DFT results

DFT-PBEsol gives Fe5Co4Mn (P4/mmm, #123) (remark: doubtful) an average DOS within approximately ±0.2 eV of the Fermi level of 0.896 states/eV per atom and a DOS spin polarization near E_F of -17.69 %.
DFT-PBE predicts that WSeO6 (P4/mmm, #123) (using the WMoO6 cell parameters) has an average DOS within approximately ±0.2 eV of the Fermi level of 0.560 states/eV per atom.
DFT-PBE predicts that HfZr2SiO8 (I-4, #82) has a formation enthalpy of -3.3 eV per atom.
DFT-PBE gives Cu3Au-type MnPt3 an average DOS within approximately ±0.2 eV of the Fermi level of 0.814 states/eV per atom, an average v_F of 4.094 10⁵ m/s, a DOS spin polarization near E_F of 22.61 % and a maximum local spin moment of 3.791 μ_B. As measured, it has an ordered moment of 3.72 μB (for Mn, Mn site, incompletely ordered alloy, polarized neutron diffraction).
PW91 gives Pb3HfTi2O9 (Pmm2) a formation enthalpy of -2.5 eV per atom.
DFT-HSE06 predicts that SnGe4Si (Imm2, #44) (biaxially strained by +2% in the (001) plane, cell otherwise fixed) has a calculated E_g of 0.2 eV.
GFN1-xTB (tight binding) gives a sheet of WMoS4 an electron band mass of 0.49 m_0.
DFT-PBE gives CsNiCl3-type CsCdBr3 ([11-20] axis strained uniaxially by -1%) an atomic volume of 37 A^3/atom. Experimentally, unstrained CsCdBr3 (P63mc) has a volume of 34.87 Å³/atom (293 K, diffraction).